{"compound": "GaAlAs2", "space_group": "Pna21, No. 33", "method": "HSE06", "theoretical lowest direct bandgap [eV]": 1.95}
{"compound": "AgCd2GaS4", "space_group": "Pmn21, No. 31", "method": "HSEsol", "theoretical lowest direct bandgap [eV]": 2.16, "volumetric mass density [g/cm3]": 4.83, "energy above the lowest-energy combination of other phases [meV atom⁻¹]": -1, "observed": "band gap = 2.15 eV (300 K), density = 4.7557 g/cm³ (orthorhombic, X-ray density)"}
{"compound": "Tl2WSe4", "space_group": "Pnma, No. 62", "method": "HSE06", "theoretical lowest direct bandgap [eV]": 2.16}
{"compound": "B1 MnO", "method": "r²SCAN", "theoretical lowest direct bandgap [eV]": 2.33}
{"compound": "LiBaP", "space_group": "P-6m2, No. 187", "method": "HSE06", "theoretical lowest direct bandgap [eV]": 1.37}
{"compound": "pyrite-type OsS2", "space_group": "Pa-3", "method": "HSE06", "theoretical lowest direct bandgap [eV]": 1.15}
{"compound": "MgInAlTe4", "space_group": "I-4", "method": "HSE06", "theoretical lowest direct bandgap [eV]": 2.37}
{"compound": "Sr2YTaO6", "space_group": "R-3, No. 148", "method": "HSE06", "theoretical lowest direct bandgap [eV]": 5.53, "observed": "Sr2YTaO6 (P21/c): band gap = 4.7 eV (powder, diffuse reflectance)"}
{"compound": "NaBeSbF6", "space_group": "P21, No. 4", "method": "HSE06", "theoretical lowest direct bandgap [eV]": 6.97}
{"compound": "cubic LaOF", "space_group": "F-43m, No. 216", "method": "HSE06", "theoretical lowest direct bandgap [eV]": 4.60}
{"compound": "LiAgAl2Te4", "space_group": "I-4, No. 82", "method": "HSE06", "theoretical lowest direct bandgap [eV]": 2.78}
{"compound": "Cs4Zn2TeS3", "space_group": "Cm, No. 8", "method": "HSE06", "theoretical lowest direct bandgap [eV]": 3.51}